{"formula": "NbW2Si6", "sg": "C2/m", "xc": "DFT-LDA", "D(E) averaged from about 0.2 eV below to about 0.2 eV above E_F [states/eV per atom]": 0.258}
{"formula": "Re1 Si1 Ti1", "sg": "P-62m", "case": "+1% uniaxial strain parallel to [0001]", "xc": "GGA-PBE", "lowest optical phonon frequency at Γ (imaginary shown as negative) [cm⁻¹]": 141.7}
{"formula": "BiFeO3", "sg": "R3m", "xc": "GGA-PBEsol", "D_calc [g/cm³]": 8.909, "mean nearest-neighbour (NN) spacing [Å]": 1.986, "lattice constant a [Å]": 5.423, "unit-cell parameter c [Å]": 6.868, "minimum Bi–neighbor distance d_min [Å]": 2.271, "experiment": "BiFeO3 (rhombohedral R3c): density = 8.33 g/cm³ (powder, X-ray density, XRD Rietveld)"}
{"formula": "S1 Te1 W1", "sg": "R3m", "case": "R3m ordered phase, 55% dissimilar pairs", "xc": "r2SCAN+rVV10", "remark": "doubtful: it includes the strain energy of another functional's geometry", "enthalpy of formation [eV atom⁻¹]": -0.47}
{"formula": "red copper oxide (Cu2O)", "sg": "Pn-3m", "xc": "rigid-ion Morse (force field)", "remark": "without LO-TO splitting", "ω_max(Γ) [cm⁻¹]": 706, "experiment": "highest zone-centre phonon = 605 cm⁻¹ (cuprite, single crystal, infrared reflectance with Kramers-Kronig transformation)"}
{"formula": "H6 K2 Mg1 Zn1", "sg": "Fm-3m", "xc": "PET-OMat-S (machine-learned potential)", "V/N [Å^3/atom]": 12.2}
{"formula": "Nb1 S8 V2 W1", "sg": "P-6m2", "case": "in the ferromagnetic phase", "xc": "DFT-LDA", "D(E) averaged from about 0.4 eV below to about 0.4 eV above E_F [states/eV per atom]": 0.557, "max. atomic spin moment m_s [Bohr magnetons]": 0.003}
{"formula": "As1 Au1 Cu2 S1 Se3", "sg": "Cm", "case": "+3% uniaxial strain parallel to [001]", "xc": "GGA-PBE", "D(E) averaged from about 0.2 eV below to about 0.2 eV above E_F [states/eV per atom]": 0.572, "strain energy [meV atom⁻¹]": 1.533, "uniaxial stress (tension positive) [GPa]": 0.734}